{"compound": "F6Li3Mo", "space_group": "Fm-3m", "system": "pressure: 15 GPa", "method": "MACE-MPA-0 (machine-learned potential)", "V/N [Å^3/atom]": 11.1}
{"compound": "GaIn3SSe3", "system": "2D form, biaxial in-plane strain ε = -1.2%", "method": "LDA", "remark": "doubtful", "IP [eV]": 6.09}
{"compound": "BC2GaLi2", "space_group": "P-6m2", "method": "SevenNet-0 (machine-learned potential)", "remark": "without LO-TO splitting", "ω_max(Γ) [cm^-1]": 805}
{"compound": "HfN2Ti", "space_group": "P-6m2", "method": "r2SCAN", "remark": "doubtful", "average vF [10⁵ m/s]": 4.222}
{"compound": "ε-Cu3Sn", "space_group": "Pmmn", "system": "-1.2% (001) biaxial strain", "method": "r²SCAN+rVV10", "DOS near EF (about ±0.2 eV) [states/eV per atom]": 0.254, "E(ε) − E(0) [meV atom⁻¹]": 2.267, "mean in-plane stress σ∥ (positive = tensile) [GPa]": -2.026}
{"compound": "AlIn4GaTe3Se3", "system": "sheet, +1.5% biaxial strain in its plane", "method": "PBE", "me* [m0]": 0.14}
{"compound": "CoCu2", "space_group": "Fm-3m", "method": "LDA", "net magnetic moment μ [μB per atom]": 0.45}
{"compound": "Cs2F6MoNa", "space_group": "Fm-3m", "system": "-2.4% (111) biaxial strain", "method": "PBE", "calculated band gap [eV]": 2.07}
{"compound": "N2VZr", "space_group": "P-3m1", "method": "HSE06", "net magnetic moment μ [μB per atom]": 0.39}
{"compound": "Ag4BrCl5In2", "space_group": "P3m1", "method": "PBE", "unit-cell edge length a [Å]": 4.370, "cell length c [Å]": 23.54, "density ρ [g/cm³]": 3.917, "mean nearest-neighbor separation [Å]": 2.723, "minimum first-shell distance around Ag [Å]": 2.603, "distance from Ag to its farthest first-shell neighbor [Å]": 2.709}
{"compound": "BiSbTe3", "system": "2D form", "method": "PBEsol", "me* [m0]": 0.10}
{"compound": "Li2NbO6Ta", "space_group": "C2/c", "method": "vdW-DF", "remark": "doubtful: it includes the strain energy of another functional's geometry", "relative energy vs. C2 ordering [meV atom⁻¹]": -0.153}
{"compound": "Tl2SiBrI5", "space_group": "I4mm", "method": "LDA", "V/N [Å^3/atom]": 32.3}
{"compound": "CsI2K", "space_group": "P-3m1", "method": "PBE", "remark": "without LO-TO splitting", "ω_max(Γ) [cm^-1]": 105}
{"compound": "In2O5Zn2", "space_group": "P6_3/mmc", "system": "(0001) biaxial strain, ε∥ = +3%, ε⊥ = 0", "method": "PBEsol", "E(ε) − E(0) [meV atom⁻¹]": 23.99, "mean in-plane stress σ∥ (positive = tensile) [GPa]": 9.517}
{"compound": "14H-SiC", "space_group": "P3m1", "system": "+2% biaxial strain in the (0001) plane", "method": "PBE", "V/N [Å^3/atom]": 10.9, "measured": "unstrained SiC (P3m1): volume 10.35 Å³/atom (diffraction)"}
{"compound": "wolframite-type magnesium tungsten oxide", "space_group": "P2/c", "system": "-2% (010) biaxial strain", "method": "r2SCAN", "E(ε) − E(0) [meV atom⁻¹]": 8.539, "mean in-plane stress σ∥ (positive = tensile) [GPa]": -6.056}
{"compound": "InGa3Se4", "space_group": "P3m1", "system": "+2% biaxial strain in the (0001) plane, other dimensions held", "method": "r²SCAN+rVV10", "harmonic average of the effective mass of holes over crystal directions [m0]": 0.256, "E(ε) − E(0) [meV atom⁻¹]": 7.372, "mean in-plane stress σ∥ (positive = tensile) [GPa]": 2.195}
{"compound": "dyscrasite (Ag3Sb)", "space_group": "Pmm2", "method": "LDA", "DOS near EF (about ±0.2 eV) [states/eV per atom]": 0.281, "average vF [10⁵ m/s]": 9.591}
{"compound": "Si2CGe", "space_group": "Cm", "system": "+1.2% uniaxial strain along [100]", "method": "PBEsol", "V/N [Å^3/atom]": 15.1}
{"compound": "boron nitride", "space_group": "Fmm2", "system": "+1.2% uniaxial deformation along [100]", "method": "rev-vdW-DF2", "lowest zone-center optical phonon frequency (negative if imaginary) [cm^-1]": 746.1}
{"compound": "MnBiVO5", "space_group": "P-1", "method": "PBE+U", "maximum spin magnetic moment on a single atom [Bohr magnetons]": 4.600}
{"compound": "Mo4S5Se3", "space_group": "Pm", "method": "vdW-DF-cx", "remark": "doubtful: it includes the strain energy of another functional's geometry", "formation enthalpy [eV per atom]": -0.94}
{"compound": "CuPt-ordered InGaAs2", "space_group": "R3m", "method": "r2SCAN", "elastic stiffness constant C44 [GPa]": 31.86, "VRH Poisson's ratio": 0.263, "HV (empirical estimate) [GPa]": 5.313, "vL (polycrystal) [km s⁻¹]": 4.493, "isotropic aggregate VS [km s⁻¹]": 2.549, "Debye temperature ΘD from the average sound velocity [K]": 286.2}